Computed values

## TaC, (11-20) film, about 11 Å thick, with P for the outermost C
GGA-PBEsol results
mean distance to the closest neighbouring atom: 2.249 angstrom
geometric thickness (center to center of the outermost atoms): 10.08 angstrom
shortest interatomic distance between a substituted site and the remainder of the film: 2.559 angstrom

## bulk Janus 3R-MoSSe, atomically thin sheet, N = 2 layers
HSE results
computed E_gap: 1.37 eV
experiment: MoSSe (P3m1): band gap = 1.96 eV (film, 1 layer, 13 K, scanning tunnelling spectroscopy)

## L10 PdZn (P4/mmm), neutral Zn-on-Pd antisite, 32-atom cell
GGA-PBEsol results
avg. 1NN radial relaxation around the defect (+ outward, − inward): -0.004 angstrom
maximum atomic displacement in the host lattice: 0.081 angstrom

## ZnAlInO4 (R3m)
GGA-PBEsol results
atomic volume: 11.2 Å³ per atom